DFT results

Formula  Symmetry  Case  Theory  Remark  Result  experiment
Mg<sub>2</sub>CuGaS<sub>4</sub>  No. 121  Ag dopant on a Cu site, 1 of 5 replaced  HSE06 hybrid DFT  -  calculated largest gap near E<sub>F</sub> 2.988 eV; calculated E<sub>LUMO</sub> − E<sub>HOMO</sub> 2.988 eV  -
rhombohedral double perovskite Ba<sub>2</sub>BiTaO<sub>6</sub>  -  -  LC-ωPBE  -  calculated largest gap near E<sub>F</sub> 8.527 eV; calculated E<sub>LUMO</sub> − E<sub>HOMO</sub> 8.527 eV  Ba2BiTaO6 (R-3): band gap 3.2 eV (film, 40 nm, optical absorption)
tetragonal BaO2  I4/mmm  Gd substituting for Ba, 1 in 8  HSE06 hybrid DFT  doubtful  calculated largest gap near E<sub>F</sub> 2.921 eV  -
ordered In<sub>0.625</sub>Al<sub>0.375</sub>P  No. 8  -  HSE06 hybrid DFT  -  calculated largest gap near E<sub>F</sub> 2.168 eV; calculated E<sub>LUMO</sub> − E<sub>HOMO</sub> 2.168 eV  -
ordered Ba<sub>0.5</sub>Ca<sub>0.5</sub>AgAs  No. 164  Zn dopant on an Ag site, 1 of 8 replaced  HSE06 hybrid DFT  -  calculated largest gap near E<sub>F</sub> 0.272 eV; calculated E<sub>LUMO</sub> − E<sub>HOMO</sub> 0.000 eV  -
ordered CdSe<sub>0.5</sub>Te<sub>0.5</sub>  No. 25  -  DD-PBE0  -  calculated largest gap near E<sub>F</sub> 1.214 eV; calculated E<sub>LUMO</sub> − E<sub>HOMO</sub> 1.214 eV  -
BaLa<sub>2</sub>ZnS<sub>5</sub>  No. 140  Y dopant on a La site, 1 of 8 replaced  revM06  -  calculated largest gap near E<sub>F</sub> 3.721 eV; calculated E<sub>LUMO</sub> − E<sub>HOMO</sub> 3.721 eV  -
ordered Mg<sub>0.2</sub>Cd<sub>0.8</sub>O  No. 82  -  r²SCANh  -  calculated largest gap near E<sub>F</sub> 1.394 eV; calculated E<sub>LUMO</sub> − E<sub>HOMO</sub> 1.394 eV  -
Ga<sub>5</sub>Al<sub>2</sub>As<sub>5</sub>Sb<sub>2</sub>  No. 1  neutral As self-interstitial, 28-site supercell  HSE06 hybrid DFT  -  calculated largest gap near E<sub>F</sub> 0.759 eV; calculated E<sub>LUMO</sub> − E<sub>HOMO</sub> 0.000 eV  -
Cs<sub>2</sub>LiBiCl<sub>6</sub>  No. 225  -  r²SCAN0  -  calculated largest gap near E<sub>F</sub> 5.687 eV; calculated E<sub>LUMO</sub> − E<sub>HOMO</sub> 5.687 eV  -
Rb<sub>2</sub>PdSe<sub>2</sub>  No. 71  neutral Se self-interstitial, 35-site supercell  HSE06 hybrid DFT  -  calculated largest gap near E<sub>F</sub> 1.933 eV; calculated E<sub>LUMO</sub> − E<sub>HOMO</sub> 1.933 eV  -
Ba<sub>2</sub>LaFeO<sub>6</sub>  No. 225  K dopant on a Ba site, 1 of 8 replaced  r²SCANh  not the ground state  calculated largest gap near E<sub>F</sub> 1.839 eV; calculated E<sub>LUMO</sub> − E<sub>HOMO</sub> 0.000 eV; total magnetic moment per cell 13 μ_B; maximum local spin moment 2.667 μ_B  -
Ga3AlP2As2  Amm2  -  r2SCAN meta-GGA  -  calculated largest gap near E<sub>F</sub> 1.569 eV; calculated E<sub>LUMO</sub> − E<sub>HOMO</sub> 1.569 eV  -
ordered LiMg<sub>0.5</sub>Zn<sub>0.5</sub>N  No. 160  -  HISS  -  calculated largest gap near E<sub>F</sub> 3.424 eV; calculated E<sub>LUMO</sub> − E<sub>HOMO</sub> 3.424 eV  -
Sr<sub>3</sub>WO<sub>6</sub> (tristrontium tungstate)  No. 14  Mg dopant on a Sr site (8-fold site), doped with 8.33% magnesium  HSE06 hybrid DFT  -  calculated largest gap near E<sub>F</sub> 4.650 eV; calculated E<sub>LUMO</sub> − E<sub>HOMO</sub> 4.650 eV  -
VSbO5  C2/c  -  B3PW91  -  calculated largest gap near E<sub>F</sub> 3.725 eV; calculated E<sub>LUMO</sub> − E<sub>HOMO</sub> 3.725 eV  -